* MgPdCu (P21/m): r²SCAN formation energy -0.5 eV per atom
* HfTaMoSe6 (C2): r2SCAN+rVV10 volume 23 Å³ per atom
* RbLi(NO3)2 (001) (P212121): r²SCAN ionization potential 6.2 eV
* Ta3Nb2Fe7 (P-3m1): r²SCAN shear modulus 91 GPa, Young's modulus 236 GPa
* ThZrNbSb (P21/m): r²SCAN volume 25 Å³ per atom
* TiO(CO3) (P21/c): r2SCAN+rVV10 formation energy -2.3 eV per atom
* FeF5 (I41md): r2SCAN+U largest atomic moment 4.10 μB, magnetisation 0.00 T, lead of parallel spins over the best other order -84.2 meV per magnetic atom
* SrW3 (P-3m1): r²SCAN volume 27 Å³ per atom
* V2SiO6 (P21/m): r2SCAN+U formation energy -2.6 eV per atom
* yttrium phosphate (YPO4) (P-62m): DD-r2SCANH with spin-orbit coupling computed band gap 7.2 eV [experiment: YPO4 (I41/amd): optical gap 8.55 eV (powder, 7 K, exciton peak in VUV luminescence excitation spectrum)]
* Ti6IrCu (P-4m2): r²SCAN volume 16 Å³ per atom
* In5C3 (P-3m1): r²SCAN net magnetic moment 0.0 μB per atom
* Pd3SnO5 (C2/c), no spin: r2SCAN+rVV10 computed least direct gap 0.77 eV
* In2HfO5 (P21/c): r²SCAN formation energy -2.5 eV per atom
* TcNi2B2 (Pmmn): r²SCAN formation energy -0.3 eV per atom
* CsTl3Cd6Te8 (P-3m1): r2SCAN+rVV10 volume 35 Å³ per atom